Calculated properties

In4Se3S (No. 160), uniaxial strain ε = -0.5% along [11-20] / MACE-MPA-0+D3(BJ) (machine-learned potential) / energy difference ΔE with respect to the unstrained lattice 0.138 meV/atom / tension-positive uniaxial stress -0.297 GPa
In2Ga4AlSb7 (No. 44) / HISS / computed E_g 1.02 eV
V2B3 (No. 63), -1% (001) biaxial strain / DFT-PBEsol / volume per atom 8.0 Å³ per atom [experiment: unstrained V2B3 (Cmcm): volume = 8.41 Å³/atom (diffraction)]
Ni5GeGa (P4/mmm) / DFT-PBEsol / density of states N(E) averaged over approximately E_F ± 0.2 eV 0.966 states/eV per atom / shear modulus (VRH average) 62.76 GPa / VRH-averaged elastic modulus E 168.5 GPa / elastic modulus C11 238.6 GPa / elastic modulus C12 135.5 GPa / elastic modulus C13 164.9 GPa
zirconium orthogermanate (No. 31) / DFT-PBEsol / volume per atom 11.1 Å³ per atom [experiment: ZrGeO4 (I41/a): volume = 10.41 Å³/atom (diffraction)]
NiAl4Si (P4/mmm), on the lattice of PtAl4Si / DFT-r2SCAN / density of states N(E) averaged over approximately E_F ± 0.2 eV 0.276 states/eV per atom
YScIn2N4 (No. 123), +3.6% (001) biaxial strain / rSCAN / energy difference ΔE with respect to the unstrained lattice 30.31 meV/atom / mean biaxial stress (tension positive) 9.455 GPa
L12 FePd3, +1.5% (110) biaxial strain / SevenNet-l3i5 (machine-learned potential) / volume per atom 15.1 Å³ per atom